Simulation summary

At the HSE06 level, BaMgSiS<sub>4</sub> (Ama2, No. 40) shows a calculated E<sub>g</sub> of 4.36 eV.
At the HSE06 level, tungsten sulfide selenide (P-3m1, No. 164) shows a calculated E<sub>g</sub> of 1.18 eV. Measurements on WSeS (P3m1) find an optical gap of 1.89 eV (film, 1 layer, 4 K, reflectance contrast and photoluminescence).
At the DD-r2SCANH with spin-orbit coupling level, GeSi<sub>11</sub>C<sub>12</sub> (Pm, No. 6) shows a calculated E<sub>g</sub> of 3.45 eV.
At the r2SCAN+rVV10 level, K<sub>2</sub>SrTe (I4/mmm, No. 139) shows a calculated E<sub>g</sub> of 0.00 eV.
At the HSE06 level, CdGeTe2 (R3m) shows a calculated E<sub>g</sub> of 0.16 eV.
According to HSE06+D3, BSF (Pnnm, No. 58) has a calculated E<sub>g</sub> of 5.16 eV.
At the r2SCAN level, LiAuAl<sub>2</sub> (Fm-3m, No. 225) shows a calculated E<sub>g</sub> of 0.00 eV.
At the r2SCAN level, PbSb<sub>2</sub>S<sub>4</sub> (Pnma, No. 62) shows a calculated E<sub>g</sub> of 0.87 eV. As measured, it has a band gap of 1.38 eV (zinkenite, F5_6 orthorhombic, 77 K, photoconductivity spectra).